| Compound | Symmetry | System | Functional | Remark | Result | experimental value |
|---|---|---|---|---|---|---|
| CuGeAsSe | R3m, no. 160 | - | RPBE | on (0001) | C<sub>dl</sub> (RPBE) 11.8 μF/cm²; E<sub>pzc</sub> from RPBE -0.50 V | - |
| DyPdZn | P-62m, no. 189 | hydrogen interstitial (H<sub>i</sub>) | DFT-r2SCAN | 4f moments left out | H binding energy (one added atom) 0.25 eV; volume change on inserting one H atom 3.9 Å³; M<sub>tot</sub>(host cell + one H atom) − M<sub>tot</sub>(host cell) 0.00 μB | - |
| LiLa3Ga10 | Pmmm | - | r²SCAN+rVV10 | - | calculated band gap 0.0 eV | - |
| Ba2YTaO6 | I4/m | - | DFT-r2SCAN | - | calculated band gap 4.1 eV | Ba2YTaO6 (Fm-3m): band gap 4.6 eV (powder, diffuse reflectance) |
| Sc<sub>11</sub>Ga<sub>20</sub>NbO<sub>48</sub> | F222, no. 22 | - | DFT-HSE06 | - | calculated minimum direct energy gap 2.29 eV | - |
| SrMg | Pm-3m, no. 221 | (321) slab | r²SCAN+rVV10 | - | E<sub>surf</sub> 0.7 J/m² | - |
| FeCo<sub>4</sub>Ga<sub>3</sub> | P4/mmm, no. 123 | - | DFT-r2SCAN | - | magnetic moment 0.0 μB per atom | - |
| LaAgCdP<sub>2</sub> | P3m1, no. 156 | - | DFT-r2SCAN | - | magnetic moment 0.0 μB per atom | - |
| In<sub>5</sub>SnSb<sub>3</sub>Te | P1, no. 1 | zinc-on-indium substitution (Zn<sub>In</sub>) | the study of a defect (r²SCAN, against HSE06's band edges) | - | defect formation energy at mid-gap under the most favorable growth conditions 0.69 eV | - |
| stannite Cu2HgGeTe4 | I-42m | - | r²SCAN+rVV10 | - | crystal elongation from the Wulff construction 1; ECS flatness 1.09; area fraction of the dominant facet family in the Wulff shape 24 %; weighted surface energy γ̄ (Wulff shape) 0.49 J/m²; energy of formation of a 5 nm nanocrystal -0.017 eV/atom; equilibrium crystal shape (ECS) sphericity Ψ 0.97 | - |
| Ca<sub>3</sub>Sb<sub>2</sub>O | Cmcm, no. 63 | - | r²SCAN+rVV10 | - | formation enthalpy -1.8 eV/atom | - |
| Ti6Ge5 | Ibam | - | DFT (LDA) | - | average volume per atom 15 Å³/atom | volume 16.00 Å³/atom (diffraction) |
| orthorhombic NdCrO<sub>3</sub> | - | - | r²SCAN+U | - | average volume per atom 12 Å³/atom | volume 11.33 Å³/atom (diffraction) |
| Sc<sub>4</sub>Bi<sub>3</sub>Te | Cmmm, no. 65 | - | DFT-r2SCAN | - | formation enthalpy -1.0 eV/atom | - |
| Ba<sub>4</sub>CaPdSi<sub>8</sub>B<sub>4</sub>O<sub>28</sub> | Fmm2, no. 42 | - | DFT-r2SCAN | - | incompressibility 96 GPa | - |
| In2Ti2O7 | Fd-3m | - | QSGW with the vertex | - | fundamental gap from vertex-corrected quasiparticle self-consistent GW 3.03 eV; E<sub>g</sub>^dir (QSGW + vertex) 3.31 eV | - |
| HfMoC2 | R3m | interstitial Cu | DFT-r2SCAN | - | Cu binding energy (one added atom) -3.98 eV; volume change on inserting one Cu atom 11.7 Å³; M<sub>tot</sub>(host cell + one Cu atom) − M<sub>tot</sub>(host cell) 0.00 μB | - |
| PbAs<sub>2</sub>O<sub>6</sub> | P-31m, no. 162 | - | r²SCAN+rVV10 | - | electron effective mass m* 0.39 m_0 | - |
| Sc<sub>2</sub>AuZn<sub>16</sub> | R3m, no. 160 | - | DFT-r2SCAN | - | formation enthalpy -0.2 eV/atom | - |
| Mn<sub>2</sub>Co<sub>2</sub>GeSi | Pmc2<sub>1</sub>, no. 26 | - | DFT-r2SCAN | - | shear modulus of elasticity 78 GPa; modulus of elasticity 203 GPa | - |
| BaSrNiWO<sub>6</sub> | P4/nmm, no. 129 | - | r²SCAN+U | - | maximum on-site magnetic moment 1.71 μB; magnetic polarization J 0.00 T; magnetic energy difference ΔE = E<sub>other</sub> − E<sub>FM</sub> (lowest-energy other order) -9 meV per magnetic atom | - |
| Hg<sub>4</sub>CdSe<sub>4</sub>S | I-4m2, no. 119 | - | r²SCAN+rVV10 | - | shear modulus of elasticity 13 GPa; modulus of elasticity 35 GPa | - |
| Ba3MgNb2O9 | P-3m1 | - | DFT-r2SCAN | - | incompressibility 142 GPa | - |
| YWN<sub>2</sub> | Pnma, no. 62 | - | DFT-HSE06 | - | calculated band gap 0.0 eV | - |